C14 ZrAl2 (P63/mmc): theory against experiment

Density: calculated: PBE 4.53 g/cm³; r²SCAN 4.57 g/cm³; PBEsol 4.632 g/cm³; OFR2 4.62 g/cm³; revTPSS 4.61 g/cm³ | expt.: 4.561 g/cm³ (X-ray density)
Formation energy: calculated: MACE-MPA-0 (machine-learned potential) -0.535 eV/atom; HSE06 -0.622 eV/atom; r²SCAN+D3 -0.616 eV/atom; PBEsol -0.549 eV/atom; PBE0 -0.638 eV/atom; revTPSS -0.567 eV/atom; LDA -0.549 eV/atom; HSE06+D3 -0.645 eV/atom; PBE -0.54 eV/atom; r²SCAN-L -0.598 eV/atom; vdW-DF2 -0.524 eV/atom; r²SCAN -0.607 eV/atom; PET-OMat (a learned potential that was trained on PBE), at its own relaxed structure and not DFT's -0.536 eV/atom; PET-MAD (a learned potential that was trained on r²SCAN), at its own relaxed structure and not DFT's -0.62 eV/atom | expt.: -169 kJ/mol, or -0.584 eV per atom (formation enthalpy, give or take 0.023, at 298 K, by solution calorimetry)
Band gap: calculated: OFR2 0.00 eV; revTPSS 0.00 eV; PBE 0.00 eV; LDA 0.00 eV; BEEF-vdW 0.00 eV; PBEsol 0.00 eV; HSE06 0.00 eV; MS2 0.00 eV; vdW-DF-cx 0.00 eV; r²SCAN 0.00 eV; HSEsol+SOC 0.00 eV | expt.: 0 eV (a metal, no gap)
Melting point: calculated: PET-MAD, by thermodynamic integration, by a universal potential 2081 K; PET-OMat corrected by PBE, by thermodynamic integration, by a potential corrected by DFT 1834 K; PET-MAD corrected by r²SCAN, by thermodynamic integration 2069 K | expt.: 1645 °C, or 1918 K (congruent); 1922 K; 1920 K
Superconducting temperature: calculated: r²SCAN 0 K | expt.: 0.3 K
Lattice constant c: calculated: vdW-DF2 8.863 Å; LDA 8.62 Å; RPBE 8.819 Å; HSE06 8.719 Å; PBE0 8.727 Å; r²SCAN+rVV10 8.714 Å; revTPSS 8.71 Å; MS2 8.729 Å; r²SCAN-L 8.702 Å; PBE+D3 8.655 Å; vdW-DF-cx 8.718 Å; r²SCAN 8.738 Å; PBE 8.768 Å; PBEsol 8.699 Å | expt.: 8.748 Å (Zn2Mg type); 8.75 Å (295 K, powder X-ray diffraction); 8.758 Å (C14); 8.736 Å (C14)
Lattice constant a: calculated: LAK 5.312 Å; r²SCAN-L 5.261 Å; PBE 5.292 Å; HSE06 5.277 Å; MS2 5.269 Å; LDA 5.214 Å; vdW-DF2 5.339 Å; revTPSS 5.264 Å; PBEsol 5.254 Å; r²SCAN 5.278 Å; rVV10 5.296 Å; revPBE 5.323 Å; PBE0 5.273 Å; BEEF-vdW 5.291 Å | expt.: 5.284 Å (295 K, powder X-ray diffraction)